Computed values

| crystal | space group | case | experiment | functional | result |
|---|---|---|---|---|---|
| cubic boron nitride | - | pressure: 10 GPa | BN (hexagonal (h-BN), P63/mmc): smallest direct gap 6.45 eV (film, doped, 300 K, photocurrent excitation spectroscopy) | HSE06@PBE | theoretical smallest valence-to-conduction band gap at the same k-point 10.75 eV |
| ordered GaP$_{0.5}$Sb$_{0.5}$ | R-3m | at the lattice parameters of In$_{2}$PSb | - | DFT-PBEsol | mean density of states in a window of roughly ±0.2 eV centred on E$_{F}$ 0.530 states/eV per atom; ⟨v$_{F}$⟩ 7.858 10⁵ m/s; ħω_p (directional average) 6.678 eV; ħω_p,ab 6.893 eV; c-axis unscreened plasma energy 6.225 eV; ρ × λ (directional average) 10.45 10⁻¹⁶ Ω m² |